With DFT-HSE06, we obtain for tetragonal Mg-Sn-Al compound Mg$_{6}$SnAl (P4/mmm, #123) an enthalpy of formation of -0.07 eV atom⁻¹.
Calculations on hexagonal sodium niobium oxide NaNbO$_{2}$ (P$\bar{6}$m2, #187) with DFT-r2SCAN yield an average volume per atom of 11.1 Å^3/atom. In experiments on NaNbO2 (P63/mmc), the volume is 11.01 Å³/atom (diffraction).
With DFT-HSE06, we obtain for monoclinic Ag$_{2}$MgSSe$_{3}$Si (Cm, #8) a calculated minimum direct band gap of 2.012 eV.
Calculations on pyrochlore Sc2Si2O7 (Fd-3m) with SCAN yield a calculated minimum direct band gap of 4.387 eV.
With DFT-PBEsol, we obtain for monoclinic yttrium gallium aluminum nitride YGa$_{2}$AlN$_{4}$ (C2/m, #12) an average volume per atom of 10.7 Å^3/atom.
With PET-OMat-S (machine-learned potential), we obtain for trigonal tungsten indium oxide WInO$_{4}$ (P$\bar{3}$m1, #164) (biaxial ε$_{∥}$ = -3%, (10$\bar{1}$0) plane) an average volume per atom of 18.6 Å^3/atom.
Calculations on LaCoPtSi2 (P4/nmm) (spins ferromagnetic) with DFT (LDA) yield an enthalpy of formation of -0.96 eV atom⁻¹.
With r2SCAN+SOC, we obtain for orthorhombic Al$_{4}$Au$_{2}$PdPtSr$_{2}$ (Amm2, #38) (at the lattice parameters of Ca$_{2}$PdPtAu$_{2}$Al$_{4}$) a N(E) within ~0.2 eV of E$_{F}$ of 0.459 states/eV per atom.
With DFT (LDA), we obtain for YWN3 (P21/m) a calculated bandgap of 1.33 eV.
With DFT-r2SCAN, we obtain for Mn5FePt2Ni8 (P-1) a N(E) within ~0.4 eV of E$_{F}$ of 0.529 states/eV per atom, a spin polarisation in the vicinity of the Fermi level of -39.97 % and a largest atomic spin magnetic moment of 3.794 μB.
Calculations on trigonal Pt-Al compound Pt$_{2}$Al$_{3}$ (P$\bar{3}$m1, #164) (uniaxial strain ε = +2.4% along [0001]) with rMS-RPBEl yield a N(E) within ~0.2 eV of E$_{F}$ of 0.170 states/eV per atom, an elastic strain energy of 7.107 meV/atom and a σ$_{uniaxial}$ (tensile > 0) of 5.799 GPa.
Calculations on trigonal molybdenum ruthenium iridium oxide MoRuIrO$_{6}$ (P$\bar{3}$m1, #164) (2 GPa) with DFT-r2SCAN yield an average volume per atom of 9.7 Å^3/atom.
With OFR2, we obtain for MnRhPtNi (Pmmm) a net spin moment of 1.04 Bohr magnetons per atom.
With r2SCAN+rVV10, we obtain for CoPd3Sn4 (P-3m1) a N(E) within ~0.2 eV of E$_{F}$ of 0.474 states/eV per atom.
With DFT-PBEsol, we obtain for rhombohedral AsCl$_{6}$Ga (R$\bar{3}$, #148) an average volume per atom of 22.2 Å^3/atom.
With DFT-PBEsol, we obtain for HfZrN2 (C2/m) (+1% biaxial strain in the (001) plane) a N(E) within ~0.4 eV of E$_{F}$ of 0.311 states/eV per atom, an elastic strain energy of 3.413 meV/atom and a ⟨σ$_{∥}$⟩ (tension positive) of 4.911 GPa.